DFT results

Q: What does DFT-r2SCAN give for monoclinic IrSbAs (P21/c)?
A: The V/N is 20 Å^3/atom.

Task: estimate the DFT-r2SCAN result for tetragonal LaPt2Ge2.
Answer: V/N 19 Å^3/atom

Task: estimate the DFT-HSE06 result for monoclinic CoCrVO5 (C2/c).
Answer: V/N 12 Å^3/atom

Q: What does r2SCAN+U give for monoclinic Y2CuFeO6 (P21/c)?
A: The V/N is 11 Å^3/atom.

Q: What does DFT-HSE06 give for orthorhombic BaSiN2 (I222)?
A: The V/N is 19 Å^3/atom.
Experiment gives BaSiN2 (Cmce) a volume of 15.09 Å³/atom (150 K, diffraction).

Q: What does r2SCAN+rVV10 give for triclinic Si2B15O13S9 (P-1)?
A: The V/N is 13 Å^3/atom.

Q: What does r2SCAN+rVV10 give for orthorhombic zirconium dichloride (ZrCl2) (Pnma)?
A: The V/N is 22 Å^3/atom.
When ZrCl2 (R3m) is measured, the volume is 21.33 Å³/atom (diffraction).

Task: estimate the DFT-r2SCAN result for trigonal LiCAF (LiCaAlF6) (P312).
Answer: V/N 12 Å^3/atom
As measured, LiCaAlF6 (P-31c) has a volume of 11.63 Å³/atom (diffraction).

Q: What does LAK give for NaBeP (P63/mmc)?
A: The V/N is 17 Å^3/atom.

Q: What does DFT-PBE give for rhombohedral thallium(I) orthovanadate (Tl3VO4) (R3m)?
A: The V/N is 21 Å^3/atom.

Task: estimate the r2SCAN+rVV10 result for ScWI6 (Fm-3m).
Answer: V/N 45 Å^3/atom

Q: What does DFT-r2SCAN give for cubic ScTi3CN3 (Pm-3m)?
A: The V/N is 10 Å^3/atom.

Task: estimate the r2SCAN+rVV10 result for rhombohedral RbFeF3 (R-3m).
Answer: V/N 15 Å^3/atom

Q: What does r2SCAN+U give for monoclinic KCuMn2O6 (C2/m)?
A: The V/N is 14 Å^3/atom.

Q: What does DFT-r2SCAN give for rhombohedral SmZn3As4 (R3m)?
A: The V/N is 23 Å^3/atom.

Task: estimate the DFT-r2SCAN result for Ca5Sn3 (I4/mcm).
Answer: V/N 31 Å^3/atom